Calculated properties

Experimentally, CrCl3 (R-3) has an ordered moment of 2.86 μB (single crystal, for Cr, 5.5 K, single-crystal neutron diffraction). rhombohedral chromium(III) chloride was studied in LDA (VWN)+U, where its highest spin moment of any atom equals 2.913 Bohr magnetons. When MnS (α, Fm-3m) is measured, the ordered moment is 5 μB (for Mn, 4.2 K). manganese(II) sulfide in R-3m was studied in PBE, where its highest spin moment of any atom equals 3.994 Bohr magnetons. Within r2SCAN, a neutral V_{Ba} center in PbTiBa2O6 in P4mm (supercell size: 30 atoms) is found to have a highest spin moment of any atom of 0.620 Bohr magnetons. Within PBE, MnRuO4(0 1 0) in Cmmm (9.6 Å thin film) (remark: doubtful) is found to have a highest spin moment of any atom of 2.998 Bohr magnetons. Within PBEsol, the (010) surface of Na2MnCl4 in Pbam (17.6 Å film) is found to have a highest spin moment of any atom of 4.276 Bohr magnetons. Within PBE, a Ti_{In} center (4-fold site) in In2CS in P3m1 (1 in every 18, with +1% equibiaxial strain parallel to (0001) in the ordered crystal's frame) is found to have a highest spin moment of any atom of 0.628 Bohr magnetons. chromium tantalate in I41md was studied in BLYP, where its highest spin moment of any atom equals 2.744 Bohr magnetons. H4MnO2BrCl in Cm was studied in PBE, where its highest spin moment of any atom equals 4.380 Bohr magnetons and its enthalpy of mixing ΔH_mix from the C2/m end members H4MnO2Cl2 and H4MnO2Br2 equals 2.870 meV atom⁻¹. An In_{Zn} center in ZnBaSbF in P4/nmm (1 of 8 replaced) was studied in PBE0, where its highest spin moment of any atom equals 0.070 Bohr magnetons. An ultrathin sheet of HfVS4 in P2/m (2-layer slab) was studied in HSE06, where its highest spin moment of any atom equals 1.002 Bohr magnetons. Within r2SCAN+rVV10, SnTiCo2O6 in R3 is found to have a highest spin moment of any atom of 2.576 Bohr magnetons. CrTiI6 in R3 was studied in PBE+D3(BJ), where its highest spin moment of any atom equals 3.070 Bohr magnetons. Within LDA, a sheet of MnPtS4 is found to have a highest spin moment of any atom of 2.845 Bohr magnetons. A neutral Mg_{W} center (4-fold site) in W2MgCdO8 in P2 (supercell size: 24 atoms) was studied in PBE (remark: doubtful), where its highest spin moment of any atom equals 0.743 Bohr magnetons. Within PBE, a neutral O vacancy in Ba2NaOsO6 in Fm-3m (30-atom cell) is found to have a highest spin moment of any atom of 0.642 Bohr magnetons. Within vdW-DF-cx, calcite-type chromium borate is found to have a highest spin moment of any atom of 2.837 Bohr magnetons. Within PBE, a neutral V_{Co} center (4-fold site) in tricobalt tetroxide in I41/amd (supercell size: 28 atoms) is found to have a highest spin moment of any atom of 2.451 Bohr magnetons. A (001)-oriented film of CaGe (thickness ≈ 8 Å, Gd substituted for the outermost Ca) was studied in PBE, where its highest spin moment of any atom equals 7.384 Bohr magnetons. A neutral V_{O} center (site 3 of 4) in NbTaP2O10 in P4mm (supercell size: 28 atoms) was studied in PBE (remark: doubtful), where its highest spin moment of any atom equals 0.333 Bohr magnetons. A N_{O} center (next to 2 Si and 1 Ti) in TiGeSi2O8 in Immm (1 of 24 replaced) was studied in r2SCAN (remark: doubtful), where its highest spin moment of any atom equals 0.591 Bohr magnetons. Experimentally, MnNiO3 (R-3) has an ordered moment of 2.2 μB (for Mn, neutron diffraction). ilmenite-type MnNiO3 in R-3 was studied in WC (remark: not the ground state), where its highest spin moment of any atom equals 2.576 Bohr magnetons. Within PBE, Mn2SSe in R-3m is found to have a highest spin moment of any atom of 4.400 Bohr magnetons. Within PBE0, a neutral Cd vacancy in CdTe in P3m1 (36-atom cell) is found to have a highest spin moment of any atom of 0.168 Bohr magnetons. elpasolite FeNaRb2F6 was studied in r2SCAN, where its highest spin moment of any atom equals 4.260 Bohr magnetons.